PBEsol+DMFT run on hexagonal close-packed nickel, sheared by +2.25% between the [0001] and [1-100] axes finished: largest lasting moment of a d shell in the paramagnet = 0.333 μB, largest instantaneous moment of a d shell = 1.041 μB, mass enhancement of the quasiparticles = 2.316
hybrid DFT (HSE06) run on Al4NiTi (F222) finished: energy of formation = -0.26 eV per atom
DFT-PBEsol run on Mg2Y3 (P4/mmm) finished: energy of formation = -0.07 eV per atom
DFT (r2SCAN) run on In4Ga3AlSb8 (P-4m2) (remark: doubtful) finished: extinction coefficient at 589 nm = 1.420, refractive index at 193 nm = 0.714
hybrid DFT (HSE06) run on ScAl3P4S12Se4 (P1) finished: onset of strong absorption (10 per μm) = 3.723 eV, reflectance at 589 nm = 17.41 %, refractive index at 589 nm = 2.432, extinction coefficient at 589 nm = 0.000, refractive index at 193 nm = 2.338, extinction coefficient at 193 nm = 1.558
hybrid DFT (HSE06) run on CuBSSe (Cc), at a pressure of 4 GPa finished: longest distance from Se to its first shell of neighbours = 2.059 Å, change in volume = -3.464 %
DFT-PBEsol run on InPdF6 (P-1) finished: energy of formation = -1.78 eV per atom
SCAN+rVV10 run on C5H7N11O6 (P-1) finished: volume = 9.4 Å³ per atom [lab value: volume = 9.97 Å³/atom (150 K, diffraction)]
hybrid DFT (HSE06) run on SrCaPd2CuGe3 (P1), +2% uniaxial strain along [001] finished: density of states within about 0.4 eV of the Fermi level = 0.418 states/eV per atom, energy relative to the unstrained cell = 1.777 meV/atom, uniaxial stress, positive in tension = 1.131 GPa
SCAN run on C4H7BrINS2 (Cc), at 3 GPa finished: theoretical smallest direct gap = 2.640 eV
DFT-PBEsol run on AlB2-type CrB2 (P6/mmm), -0.5% uniaxial strain along [0001] finished: net moment = 0.00 μB per atom
PET-MAD-S 1.6 (machine-learned potential) run on Zr3Pb2O8 (C2/m), +1.5% equibiaxial strain in (010) finished: volume = 16.5 Å³ per atom